Computed values

crystal & symmetry & system & theory & remark & result & measured \\
\hline
PbB4O7 & Pmn21 & - & r²SCAN with HSE06 band edges & - & p-type pinning level above the valence band edge 0.67 eV; n-type doping limit below the CBM 1.81 eV & - \\
BeZnGe2As4 & I-4 & (110) surface, ending in BeGeAs2 over As, from the bulk band edges & HSE06 & - & conduction band minimum below the vacuum level 4.06 eV & - \\
Sr3Ge2B6O16 & P-1 & O-site N, site 2i at 0.29 0.96 0.69 & HSE06 & - & (+/0) CTL above the VBM 1.38 eV; (+/0) CTL below the CBM 5.23 eV; (0/-) CTL above the VBM 2.39 eV; (0/-) CTL below the CBM 4.21 eV & - \\
ordered CdTe0.875Se0.125 & F-43m & (210)-oriented surface, 2 Cd (out of 3 Cd) termination above Te3Se, from the bulk band edges & r²SCAN+rVV10 & - & conduction band minimum below the vacuum level 4.67 eV & - \\
Ta4Mn3Fe & Pmmm & (011) surface, ending in TaMn over TaMn and TaFe and, on the other side, ending in TaMn over TaFe & r2SCAN & - & surface energy averaged over both terminations 2.87 J m⁻²; half the trace of the mean surface stress tensor (tensile positive) 2.8 N/m & - \\
orthorhombic SiP & Cmc21 & Se on P's site, site 4a at 0 0.0 0.64 & r²SCAN+rVV10 with HSE06 band edges & further charges may be stable & (+/-) CTL above the VBM 1.59 eV; (+/-) CTL below the CBM 0.28 eV & - \\
Cr0.5Ti1.5AlC & P63/mmc & substitutionally disordered alloy & r2SCAN & - & E_f -0.61 eV atom⁻¹ & - \\
Sr2B5O9(OH)·H2O & P1 & O vacancy, site 1a at 0.44 0.85 0.92, in the growth that favours it most & r²SCAN with HSE06 band edges & further charges may be stable & defect formation energy E^f for a mid-gap Fermi level 4.16 eV & - \\
ordered In1.75Ga0.25O3 & C2/c & O-site F, site 8f at 0.13 0.37 0.04, in the growth that favours it most & r²SCAN with HSE06 band edges & Its formation energy is below zero at every Fermi level, so either the crystal takes up this defect in bulk, or a competing phase that would limit it isn't listed & defect formation energy E^f for a mid-gap Fermi level -1.61 eV & - \\
Hf0.256W0.744S2 & R3m & substitutionally disordered alloy & r²SCAN+rVV10 & The semilocal gap was 0.11 eV narrower at other k-points than at the end members' valleys, so the gap is too wide by about that & mean nearest-neighbor W–S bond distance 2.42 Å; mean nearest-neighbor Hf–S bond distance 2.52 Å & - \\
ThSi2-type YSi2 & - & dilute limit of In doping & r2SCAN & it replaces Si; with a chemical potential of 0.0 eV for the replaced atom & dissolution energy from the elemental solute 0.57 eV & - \\
rhombohedral V2O3 & - & (10-11)-oriented surface, O termination above V, O and V & r2SCAN & - & surface energy 1.73 J m⁻² & - \\
Zn2GaF8 & P-1 & - & r²SCAN+rVV10 & The free layer's work function lies outside the usual range, so it may be wrong & net moment μ_net of the free-standing layer 1 μB per formula unit; layer thickness between outermost atomic planes 3.24 Å; interlayer distance in the bulk crystal 4.35 Å; distance of closest approach between atoms of different layers 2.80 Å & - \\
BaGa2Se4 & Cccm & Ga self-interstitial & HSE06 & further charges may be stable & (+/0) CTL above the VBM 2.75 eV; (+/0) CTL below the CBM 0.06 eV & - \\
cotunnite-type EuCl2 & - & (100)-oriented surface, Cl termination above Cl and 2 Eu & r²SCAN+rVV10 & - & mean in-plane tensile surface stress 1.2 N/m & - \\
cubic Sc2O3 & Ia-3 & interstitial Sc & HSE06 & - & (0/-) CTL above the VBM 5.61 eV; (0/-) CTL below the CBM 0.11 eV & - \\
baddeleyite (ZrO2) & - & O-site N paired with Zr-site Nb & r2SCAN & N_O–Nb_Zr(+6) may not be converged; N_O–Nb_Zr(+5) may not be converged & (6+/5+) CTL above the VBM 0.12 eV & - \\
L12-ordered CoPt3 & - & - & r2SCAN & - & μ_Co 2.30 Bohr magnetons; μ_Pt 0.31 Bohr magnetons & ordered moment = 1.64 μB (for Co, polarized neutron diffraction), ordered moment = 0.26 μB (for Pt, polarized neutron diffraction) \\
anti-Th3P4-type Y4Sb3 & - & (110)-oriented surface, half a plane of Y termination above Sb & r²SCAN+rVV10 & - & mean in-plane tensile surface stress 0.4 N/m & - \\
rhombohedral perovskite LaAlO3 & - & La-site Ca paired with Al-site Hf & HSE06 & - & magnetic moment (q = +1) 1 Bohr magnetons; magnetic moment (q = 0) 0 Bohr magnetons & - \\
Tb3Ru2Ge3 & Cmcm & (100)-oriented surface, Tb3Ru2Ge3 termination above Tb3Ru2Ge3 & r2SCAN & - & surface energy 1.70 J m⁻² & - \\
Ba2SrBN3 & P4/mmm & (101) surface, ending in half a plane of Sr over Ba, from the bulk band edges & HSE06 & The ionisation energy lies outside the usual range, so it may be wrong & ionization potential (IP) 1.47 eV & - \\
NaYRuH6 & F-43m & Ru on the Y site & HSE06 & - & (2+/+) CTL above the VBM 0.91 eV; (2+/+) CTL below the CBM 3.03 eV; (+/0) CTL above the VBM 1.38 eV; (+/0) CTL below the CBM 2.57 eV; (0/-) CTL above the VBM 2.18 eV; (0/-) CTL below the CBM 1.77 eV & - \\
CuAu-ordered InGaP2 & P-4m2 & interstitial Ga, in the growth that favours it most & r²SCAN with HSE06 band edges & further charges may be stable & defect formation energy ΔHD,q (q = +3, EF = EV) 1.18 eV; defect formation energy ΔHD,q (q = +2, EF = EV) 1.50 eV; defect formation energy ΔHD,q (q = +1, EF = EV) 2.07 eV; defect formation energy ΔHD,q (q = 0, EF = EV) 3.81 eV & - \\